Simulation summary

We ran r2SCAN meta-GGA on TiMo (#65) and found that its volume is 15.8 Å³ per atom.

We ran LDA (VWN) on TiAlCu₂ (#99) (in the TiCoCu₂ lattice) and found that its calculated band gap is 0.00 eV.

We ran DFT (PBE) on rock-salt KF (remark: without LO-TO splitting) and found that its highest zone-center phonon frequency is 167 cm⁻¹. In experiments on it, the highest zone-centre phonon is 185.8 cm⁻¹.

We ran DFT (PBEsol) on stumpflite (PtSb) and found that its bulk modulus is 143 GPa.

When MgZnO₂ (#123) (under biaxial strain of +2.4% in the (110) plane) is calculated with DFT (PBEsol), the strain normal to the (110) plane is -1.960 %.

We ran r2SCAN meta-GGA on WAlC₂ (#156) and found that its calculated band gap is 0.00 eV.

When zinc-blende GaAs (F-43m) (-1.5% uniaxial strain along [001]) is calculated with GFN1-xTB (tight binding), the energy relative to the unstrained cell is 0.859 meV/atom and the uniaxial stress, positive in tension is -0.774 GPa.

We ran DFT (PBE) on Hf₃ZrN₄ (#221) (remark: doubtful: it includes the strain energy of another functional's geometry) and found that its energy of mixing from ZrN and HfN in the Fm-3m structure is -12.46 meV/atom.

When M'-YTaO4 (P2/c) is calculated with rSCAN, the calculated smallest direct gap is 4.892 eV. Experimentally, YTaO4 (C2/c) has a band gap of 5.0 eV (transmittance).

We ran PET-OMAD-S (machine-learned potential) on Ta₂Si (#140) (under biaxial strain of +1% in the (110) plane) and found that its energy relative to the unstrained cell is 3.248 meV/atom and its mean in-plane stress, positive in tension is 3.229 GPa.

When gray antimony (Sb) (P = 0.5 GPa) is calculated with PBE+D3(BJ), the calculated band gap is 0.00 eV. Experiment gives Sb (amorphous) at ambient pressure a band gap of 0.1 eV.

When wurtzite BeTe is calculated with DFT (PBEsol), the hole mass (harmonic mean over directions) is 0.347 m_e.

When GaB₂As₂Sb (#119) is calculated with DFT (PBEsol), the bulk modulus is 98 GPa.

When NaCl-type SrSe (+1.5% [001] uniaxial strain) is calculated with HSE06 hybrid DFT, the calculated band gap is 3.04 eV. Experimentally, unstrained SrSe (NaCl type, Fm-3m) has an optical gap of 3.73 eV (300 K, absorption edge).

We ran PET-OMAD-S (machine-learned potential) on Pt (#225) (P = 10 GPa) and found that its shear modulus (Hill average) is 53.45 GPa, its Young's modulus (Hill average) is 151.8 GPa, its elastic constant C11 is 358.7 GPa, its elastic constant C12 is 295.2 GPa, its elastic constant C44 is 75.80 GPa and its Poisson's ratio (Hill average) is 0.420. As measured, Pt (Fm-3m) at ambient pressure has a C11 of 348.7 GPa (single crystal, 300 K, inelastic X-ray scattering), a C44 of 76.5 GPa (single crystal, 300 K) and a Poisson's ratio of 0.39 (298 K). As measured, Pt (fcc, Fm-3m) at ambient pressure has a shear modulus of 61 GPa (commercial purity), a Young's modulus of 173 GPa and a C12 of 251 GPa.

When Heusler HfPd2Al (Fm-3m) (at 8 GPa) is calculated with DFT (PBEsol), the volume is 15.3 Å³ per atom.